When Sr2UP3 [C2/m] is calculated with DFT-HSE06, the calculated band gap is 1.54 eV.
When K2NaTlBr4 [P2/m] is calculated with r2SCAN+rVV10, the calculated band gap is 3.90 eV.
When tetragonal OsRa₂O₄ [No. 139] is calculated with DFT-HSE06, the calculated band gap is 0.00 eV.
When monoclinic Ba₂GeTe₃ [No. 15] is calculated with DFT-HSE06, the calculated band gap is 2.26 eV.
When cubic SnZrRa₂O₆ [No. 225] is calculated with DFT-HSE06, the calculated band gap is 5.50 eV.
We ran DFT-r2SCAN on tetragonal Zn₄Ni₅Co [No. 123] and found that its calculated band gap is 0.00 eV.
When Sr2CaRuO6 [P21/c] is calculated with DFT-r2SCAN, the calculated band gap is 0.00 eV.
We ran DFT-HSE06 on monoclinic C₁₃H₂₀O₅ [No. 4] and found that its calculated band gap is 6.40 eV.
We ran DFT-HSE06 on Dy4O4Se3 [Amm2] (remark: 4f levels left out) and found that its calculated band gap is 2.00 eV. Measurements on Dy4O4Se3 (Cmcm) find a band gap of 1.32 eV (powder, diffuse reflectance).
When Sc3GaN [Pm-3m] is calculated with DFT-r2SCAN, the calculated band gap is 0.00 eV.
When monoclinic Ag₂Ca₃F₈ [No. 10] is calculated with DFT-HSE06, the calculated band gap is 4.05 eV.
We ran DFT-HSE06 on rhombohedral Sc₂TeSe [No. 160] and found that its calculated band gap is 0.00 eV.
When PaHfMoO6 [P-31c] is calculated with DFT-HSE06, the calculated band gap is 3.06 eV.
We ran r2SCAN+rVV10 on triclinic PuInKCl₅ [No. 2] and found that its calculated band gap is 1.01 eV.
When monoclinic TiHf₂Mg₃N₆ [No. 12] is calculated with DFT-HSE06, the calculated band gap is 1.75 eV.
We ran DFT-HSE06 on ErCuS2 [Pnma] (remark: 4f levels left out) and found that its calculated band gap is 2.66 eV.
When hexagonal GaNiNd₃Se₇ [No. 173] is calculated with DFT-HSE06 (remark: 4f levels left out), the calculated band gap is 2.28 eV.
We ran DFT-HSE06 on rhombohedral In₂CaAs₂O₇ [No. 155] and found that its calculated band gap is 4.19 eV.
When CsPbLaO3 [P21/m] is calculated with DFT-HSE06, the calculated band gap is 3.76 eV.
We ran DFT-HSE06 on orthorhombic CrBa₂Se₃ [No. 62] and found that its calculated band gap is 0.83 eV.
When RbTlBr2Cl [I4/mcm] is calculated with DFT-HSE06, the calculated band gap is 0.00 eV.
When trigonal Ru₂MgRbO₈ [No. 147] is calculated with DFT-HSE06, the calculated band gap is 0.00 eV.
We ran DFT-r2SCAN on orthorhombic Al₂Ru₃Ge [No. 65] and found that its calculated band gap is 0.00 eV.
We ran DFT-HSE06 on monoclinic NiCs₂P₂S₆ [No. 14] and found that its calculated band gap is 3.04 eV.
When CsBCl4 [P42/nmc] is calculated with DFT-HSE06, the calculated band gap is 6.76 eV.
We ran DFT-HSE06 on trigonal BiInBa [No. 156] and found that its calculated band gap is 0.63 eV.
When monoclinic C₂₆H₃₈N₆Ni [No. 12] is calculated with DFT-HSE06, the calculated band gap is 5.16 eV.
When triclinic Ga₃FeLa₄O₁₂ [No. 2] is calculated with DFT-HSE06, the calculated band gap is 3.79 eV.
When tetragonal Rb₃CsS₂ [No. 115] is calculated with DFT-HSE06, the calculated band gap is 2.84 eV.
When triclinic Au₃CuPd₈ [No. 1] is calculated with DFT-r2SCAN, the calculated band gap is 0.00 eV.
We ran DFT-HSE06 on Li3YNp2Se6 [C2/m] and found that its calculated band gap is 1.23 eV.
When triclinic RbAgS₂O₈ [No. 2] is calculated with DFT-HSE06, the calculated band gap is 2.10 eV.